First-principles data

Formula  Space group  Case  Theory  Calculated bandgap [eV]  experiment
ordered Ga₀.₇₅Al₀.₂₅N  Pm  +4.5% shear strain between [010] and [001]  GW (G0W0 from PBE)  3.60  Ga0.75Al0.25N (alloy, amorphous): optical gap 4.1 eV (film, from transmission cutoff near 300 nm, UV-visible transmission)
Ba2YInSe5  Cmc21  +1% biaxial strain in the (001) plane  PBE  1.18  unstrained Ba2YInSe5 (Cmc21): band gap 2.31 eV (powder, diffuse reflectance)
ordered Sn₀.₇₅Si₀.₂₅O₂  R3̄  on the lattice of Sn3GeO8  PBEsol  0.54  -
AgSn  P6₃/mmc  -  PBE  0.00  -
GeS  -  sheet, on the lattice of GeSe  HSE06  2.14  -
In2SeS  P-3m1  -  PBE0@PBE  1.91  -
rutile SnO₂  -  +1.6% uniaxial strain along [001]  HSE06  2.72  unstrained SnO2 (P42/mnm): band gap 3.5 eV (approximate)
willemite-II Si₃N₄  -  -  PBE  4.11  Si3N4 (amorphous): band gap 5.0 eV (stoichiometric)
HfZr₂SiN₄  Pmm2  -  HSE06  0.00  -
InAl5P2As4  Pmm2  +1.2% biaxial strain in the (010) plane  PBE  1.25  -
Mo₂GaC  P6₃/mmc  on the lattice of Nb2GaC  PBE  0.00  unstrained Mo2GaC (MAX phase, P63/mmc): band gap 0 eV (a metal, no gap)
GaSb  -  -  HSE06  0.79  band gap 0.67 eV (298 K)
ordered KBr₀.₅Cl₀.₅  P4/mmm  -  optB88-vdW  4.40  -
CoNi₃Si₄  Pm  at 4 GPa  PBE  0.00  -
CdGe₂SiTe₅  P3m1  -0.8% biaxial strain in the (0001) plane  PBE  0.00  -
CdZnO2  P3m1  -2.4% biaxial strain in the (0001) plane  LAK  0.55  -
CdI2-type SnSe₂  -  -  PBE+D3(BJ)  0.33  band gap 1.0 eV (n-type)
orthorhombic perovskite SrZrO₃  Pnma  -2% uniaxial strain along [010]  r2SCAN  4.30  -
alpha-quartz SiO₂  -  -  GW (G0W0 from PBE)  8.90  band gap 9.0 eV (quartz, approximate)
RbAlO₂  Fd3̄m  -  PBE  3.36  -
BaCaVO₄  I4mm  -3% biaxial strain in the (100) plane  PBEsol  0.00  -
ordered Ga₀.₇₅Al₀.₂₅As₀.₂₅P₀.₅Sb₀.₂₅  Pm  -  HSE06@PBE  1.09  -
VSiC2  P63mc  -2.25% uniaxial strain along [1-100]  LDA  0.00  -
LaYAl2O6  R32  -1% biaxial strain in the (0001) plane  HSE06@PBE  6.58  -